{"compound": "Sr3SiH2", "space_group": "Pnma", "method": "DFT (r2SCAN)", "calculated minimum direct energy gap [eV]": 0.71}
{"compound": "AlCuF₆", "space_group": "R32, #155", "method": "DFT (PBE)", "net spin moment [μ_B/atom]": 0.00}
{"compound": "NiDy₂BaO₅", "space_group": "Immm, #71", "method": "PBEsol+DMFT at 600 K, paramagnetic", "remark": "4f moments left out; 4f levels left out", "largest equal-time local moment along one axis in DMFT [μ_B]": 1.90, "maximum single-axis long-lived local moment of the paramagnetic phase from DMFT [μ_B]": 1.8, "paramagnetic bandgap Eg calculated with DMFT [eV]": 2.6}
{"compound": "Mn₃Cs₂Cl₈", "space_group": "C2/m, #12", "method": "r²SCAN+U+rVV10", "cell volume per atom [Å^3/atom]": 30.1}
{"compound": "KBe₂BO₃F₂", "space_group": "R32, #155", "method": "hybrid DFT (HSE06)", "calculated minimum direct energy gap [eV]": 8.40, "experiment": "optical gap = 8.43 eV (UV absorption edge)"}
{"compound": "MgC₂O₄", "space_group": "P2₁/c, #14", "method": "G0W0 from r²SCAN", "minimum direct G0W0 band gap (r2SCAN starting point) [eV]": 7.08, "difference between the direct and fundamental band gaps (G0W0 from r2SCAN) [eV]": 0.00}
{"compound": "α-Fe2O3", "space_group": "R-3c", "method": "r²SCANh", "net spin moment [μ_B/atom]": 0.00, "experiment": "saturation moment per atom = 0.002 μB (α (hematite), in a saturating field, along perpendicular to [111], weak ferromagnetic moment of canted antiferromagnet)"}
{"compound": "VMgAc₂O₆", "space_group": "R3̄, #148", "method": "r²SCAN+U", "net spin moment [μ_B/atom]": 0.10}